Simulation summary

## tetragonal WVGe2Si2 [P4/mmm], (001)-plane biaxial strain: +1%
r2SCAN results
density of states within about 0.2 eV of the Fermi level: 0.332 states/eV per atom
energy relative to the unstrained cell: 3.213 meV/atom
mean in-plane stress, positive in tension: 3.962 GPa

## cubic BaZrO3 [Pm-3m], +1.5% biaxial strain in the (001) plane, other dimensions held
LDA results
lowest optical phonon at the zone centre (negative if imaginary): 85.20 cm⁻¹
mean electronic relative permittivity: 4.930
expt.: unstrained BaZrO3 (Pm-3m): electronic permittivity 4

## alpha-Pd3Nb
revTPSS results
density of states within about 0.2 eV of the Fermi level: 0.458 states/eV per atom
mean Fermi velocity: 4.649 10⁵ m/s

## trigonal Al10WNb [P312], (0001)-plane biaxial strain: +1.5%
PBE results
strain normal to the (0001) plane: -0.811 %

## cassiterite (tin dioxide)
GW (G0W0 from PBE) results
calculated band gap: 2.07 eV
expt.: band gap 3.6 eV (bulk)

## rhombohedral Ga2In3N2As3 [R3m]
PBE results
volume: 21.7 Å³ per atom

## rhombohedral Ba2PCl [R-3m]
PBEsol results
remark: without LO-TO splitting
highest zone-center phonon: 222 cm⁻¹

## wurtzite indium arsenide [P63mc], (0001)-plane biaxial strain: +2%
PBEsol results
lowest optical phonon at the zone centre (negative if imaginary): 38.08 cm⁻¹

## rhombohedral Sn2ZnMgO6 [R3], biaxially strained by +2.4% in the (0001) plane, cell otherwise fixed
HSE06@PBE results
calculated band gap: 3.39 eV

## cubic BiPtRhLi [F-43m]
PBEsol results
volume: 16.3 Å³ per atom

## monoclinic LiAsSe2 [C2/m]
GW (G0W0 from PBE) results
calculated smallest direct gap: 0.677 eV
expt.: LiAsSe2 (Cc): band gap 1.11 eV (powder)

## Sb2STe2 [R3m], at 6 GPa
r2SCAN+rVV10 results
volume: 26.4 Å³ per atom

## α-cristobalite SiO2 [P43212]
PBEsol results
lattice constant a: 5.045 Å
lattice constant c: 7.035 Å
density: 2.229 g/cm³
mean distance to the nearest neighbour: 1.620 Å
shortest distance from Si to another atom: 1.620 Å
expt.: a = 4.97, c = 6.92 Å (α cristobalite), density 2.3 g/cm³ (low cristobalite, 296 K)

## cubic SrTiO3 [Pm-3m]
PBE results
calculated band gap: 1.94 eV
expt.: band gap 3.25 eV (cubic perovskite)

## trigonal Si6GeC5 [P31m]
LAK results
hole mass (harmonic mean over directions): 0.527 m_e

## monoclinic SnSiO4 [C2], (010)-plane biaxial strain: -1.2%
mBJ results
hole mass (harmonic mean over directions): 4.375 m_e

## tetragonal Al2CuCo [P4/mmm], 2 GPa
PBE results
lattice constant a: 2.882 Å
lattice constant c: 5.938 Å
density: 5.942 g/cm³
mean distance to the nearest neighbour: 2.495 Å
shortest distance from Co to its first shell of neighbours: 2.467 Å
longest distance from Co to its first shell of neighbours: 2.467 Å

## rhombohedral CdSnSeTe [R3m]
LDA results
remark: doubtful
density of states within about 0.2 eV of the Fermi level: 0.221 states/eV per atom

## β′-molybdenum trioxide, (001)-plane biaxial strain: +0.5%
PBEsol results
calculated smallest direct gap: 1.274 eV
expt.: MoO3 (orthorhombic alpha-MoO3, Pnma): smallest direct gap 3.2 eV (nanostructure, diffuse reflectance spectroscopy)

## cubic KCsTeCl6 [F-43m], (111)-plane biaxial strain: +4.5%
PBE results
lattice constant a: 10.79 Å
density: 2.714 g/cm³
mean distance to the nearest neighbour: 2.791 Å
shortest distance from Cs to its first shell of neighbours: 3.724 Å
longest distance from Cs to its first shell of neighbours: 3.907 Å
strain normal to the (111) plane: -2.558 %

## trigonal ZnMgSe2 [P3m1], (0001)-plane biaxial strain: +1.6%
PBEsol results
lattice constant a: 4.151 Å
lattice constant c: 6.629 Å
density: 4.156 g/cm³
mean distance to the nearest neighbour: 2.487 Å
shortest distance from Mg to its first shell of neighbours: 2.545 Å
longest distance from Mg to its first shell of neighbours: 2.587 Å

## monoclinic AlIn2N3 [C2/c]
PBEsol results
electron effective mass: 0.14 electron masses

## monoclinic Zr6CN5 [P2/m]
r2SCAN results
formation energy: -1.86 eV per atom

## tetragonal SnPb2GeF8 [P4mm]
HSE06@PBE results
calculated band gap: 4.37 eV

## MnCoNi6 [C2/m], -1% biaxial strain in the (001) plane
PBEsol results
density of states within about 0.2 eV of the Fermi level: 1.330 states/eV per atom
spin polarisation near the Fermi level: -61.06 %
largest spin moment on one atom: 3.067 μB

## orthorhombic NbMo3S8 [Pmm2]
vdW-DF-C09 results
volume: 17.5 Å³ per atom

## rhombohedral RuNaO2 [R-3m], under uniaxial strain of -4.5% in the [0001] direction
PET-OMat-S+D3(BJ) (machine-learned potential) results
energy relative to the unstrained cell: 9.086 meV/atom
uniaxial stress, positive in tension: -5.966 GPa

## tetragonal CeBC [I4mm]
PET-OMat-S (machine-learned potential) results
volume: 15.9 Å³ per atom

## cubic IrSrPb2O6 [Fm-3m]
LDA results
density of states within about 0.2 eV of the Fermi level: 0.570 states/eV per atom

## trigonal Ru2Mo2CP3 [P3m1]
PBE results
density of states within about 0.2 eV of the Fermi level: 0.669 states/eV per atom

## hexagonal Cu3Ca3SbPAs [P-6]
MACE-MPA-0 (machine-learned potential) results
elastic constant C44: 40.12 GPa

## AlTi2C MAX phase [P63/mmc]
r2SCAN results
formation energy: -0.82 eV per atom